compound & symmetry & case & theory & remark & result & experiment \\
\hline
W$_{4}$SeTe$_{7}$ & P3m1, no. 156 & - & r²SCAN & doubtful: it includes the strain energy of another functional's geometry & formation enthalpy -0.1 eV atom⁻¹ & - \\
BaCrSb2 & I4/mmm & - & GGA-PBE & not the ground state & mean density of states in a window of roughly ±0.2 eV centred on E$_{F}$ 0.494 states/eV per atom; spin polarization ratio near the Fermi energy 78.88 %; largest on-site spin moment 3.593 μ_B & - \\
Hf$_{2}$SiO & R$\bar{3}$m, no. 166 & - & MACE-MPA-0 (machine-learned potential) & doubtful: it relaxed to a cell whose proportions differ from the given one's by over 8% & lowest zone-centre optic mode frequency (negative when imaginary) 63.06 cm-1 & - \\
Zn$_{2}$Eu$_{2}$P$_{3}$ & C2/m, no. 12 & - & PBE+U & - & largest on-site spin moment 6.720 μ_B & - \\
orthorhombic indium(II) sulfide & - & - & MACE-MPA-0 (machine-learned potential) & - & G$_{Hill}$ 16.13 GPa; polycrystalline Young's modulus (Hill) 41.00 GPa; Poisson's ratio (Voigt–Reuss–Hill average) 0.271; longitudinal acoustic velocity (polycrystalline average) 3.238 km s⁻¹; aggregate shear-wave velocity V$_{S}$ 1.816 km s⁻¹; elastic-constant Debye temperature T$_{D}$ 206.0 K & - \\
zinc-blende titanium(IV) carbide & - & - & r²SCAN & - & lattice constant a 4.723 Å; volumetric mass density 3.776 g cm⁻³; mean nearest-neighbour (NN) spacing 2.045 Å & TiC (NaCl type, Fm-3m): density = 4.938 g/cm³ (theoretical (from lattice)) \\
TaNbCN & P3m1 & +1.2% biaxial strain in the (11-20) plane & PET-OMat-S (machine-learned potential) & - & E$_{strained}$ − E$_{unstrained}$ 2.694 meV/atom; avg. in-plane stress (+ = tension) 2.900 GPa & - \\
AuCrS2 & P-3m1 & in the AuCrSe2 lattice & GGA-PBE & - & mean density of states in a window of roughly ±0.2 eV centred on E$_{F}$ 0.211 states/eV per atom; Fermi-surface average of v$_{F}$ 3.136 10⁵ m/s; spin polarization ratio near the Fermi energy 48.69 %; largest on-site spin moment 3.127 μ_B & - \\
wurtzite gallium mononitride & P6$_{3}$mc, no. 186 & - & HSE & - & calculated direct band gap 2.978 eV & band gap = 3.4 eV (bulk) \\
Mn$_{3}$Li$_{2}$F$_{8}$ & R$\bar{3}$m, no. 166 & - & LDA (VWN) & - & largest on-site spin moment 4.423 μ_B & - \\
TlCu$_{2}$S$_{2}$ & I4/mmm, no. 139 & - & GGA-PBE & - & mean density of states in a window of roughly ±0.2 eV centred on E$_{F}$ 0.546 states/eV per atom & - \\
NiCo$_{3}$Si$_{8}$ & C2/m, no. 12 & +3% biaxial strain in the (100) plane & PET-OMat-S (machine-learned potential) & - & E$_{strained}$ − E$_{unstrained}$ 18.11 meV/atom; avg. in-plane stress (+ = tension) 7.665 GPa & - \\
NbTaLi$_{2}$O$_{6}$ & R$\bar{3}$, no. 148 & +1.5% uniaxial strain along [1-100] & HSE06@PBE & - & calculated bandgap 4.7 eV & - \\
Ga$_{2}$NP & P3m1, no. 156 & on the lattice of Al2NP & RPBE & - & mean density of states in a window of roughly ±0.2 eV centred on E$_{F}$ 0.074 states/eV per atom & - \\
Al$_{3}$PAs$_{2}$ & Cc, no. 9 & - & PBE0@PBE & - & calculated bandgap 2.8 eV & - \\
In2GaP2As & Imm2 & - & WC & - & atomic volume 25 A^3/atom & - \\
GaAlCu$_{2}$S$_{4}$ & I$\bar{4}$, no. 82 & -2% biaxial strain in the (001) plane & GGA-PBE & - & atomic volume 19 A^3/atom & - \\
Ga$_{6}$P$_{5}$As & P$\bar{4}$m2, no. 115 & -1% uniaxial strain along [100] & HSE06@PBE & - & calculated direct band gap 2.110 eV & - \\
MnFeP2Se6 & - & sheet & LDA & - & electron affinity (EA) 4.7 eV & - \\
TiOF2 & P4/mmm & at 6 GPa & PET-OMAD-S (machine-learned potential) & - & atomic volume 13 A^3/atom & - \\
MoWO$_{6}$ & Fm$\bar{3}$m, no. 225 & - & PET-OMAD-S (machine-learned potential) & - & incompressibility 224 GPa & - \\
WMoS$_{4}$ & P$\bar{6}$m2, no. 187 & - & GGA-PBEsol & doubtful: it includes the strain energy of another functional's geometry & formation enthalpy -1.0 eV atom⁻¹ & - \\
NiAs-type chromium(II) telluride & P6$_{3}$/mmc, no. 194 & +1.2% biaxial strain in the (11-20) plane & BLYP & - & calculated bandgap 0.0 eV & unstrained CrTe (B8_1 (NiAs type), P63/mmc): band gap = 0 eV (metallic, no gap) \\
Cu$_{2}$CaGeSe$_{4}$ & I$\bar{4}$, no. 82 & - & MACE-MPA-0 (machine-learned potential) & - & G$_{Hill}$ 10.10 GPa; polycrystalline Young's modulus (Hill) 28.31 GPa; elastic stiffness coefficient c$_{11}$ 61.77 GPa; elastic stiffness coefficient c$_{12}$ 41.52 GPa; elastic stiffness coefficient c$_{13}$ 43.45 GPa; elastic stiffness coefficient c$_{33}$ 54.90 GPa & - \\
Al$_{2}$GaSb$_{3}$ & Imm2, no. 44 & +2.25% uniaxial strain along [010], other dimensions held & GGA-PBEsol & without LO-TO splitting & highest optical phonon frequency at Γ 305 cm-1 & - \\
PbNaAs & P4$_{2}$/mmc, no. 131 & - & optB88-vdW & - & atomic volume 33 A^3/atom & - \\
hieratite (potassium silicofluoride) & - & +1% biaxial strain in the (001) plane & GGA-PBE & without LO-TO splitting & highest optical phonon frequency at Γ 697 cm-1 & unstrained K2SiF6 (Fm-3m): highest zone-centre phonon = 740 cm⁻¹ (powder, infrared absorption in Nujol mull) \\
SnCSi$_{2}$O$_{8}$ & C2, no. 5 & -2.25% biaxial strain in the (001) plane & SCAN & doubtful: it includes the strain energy of another functional's geometry & E$_{strained}$ − E$_{unstrained}$ -2.189 meV/atom & - \\
Ga4P2AsSb & Amm2 & +3% uniaxial strain along [100], other dimensions held & PBEsol+D3(BJ) & doubtful: the gap is so narrow that the bands may be crossed or inverted & calculated direct band gap 0.032 eV & - \\
Hf2ZrGeO8 & Pmm2 & - & GGA-PBE & - & atomic volume 11 A^3/atom & - \\
AuInO & Cmme, no. 67 & - & GGA-PBEsol & doubtful & mean density of states in a window of roughly ±0.2 eV centred on E$_{F}$ 0.089 states/eV per atom & - \\
Ge3Si3N8 & R3 & -0.5% biaxial strain in the (0001) plane & GGA-PBE & - & E$_{strained}$ − E$_{unstrained}$ 0.860 meV/atom; avg. in-plane stress (+ = tension) -2.500 GPa & - \\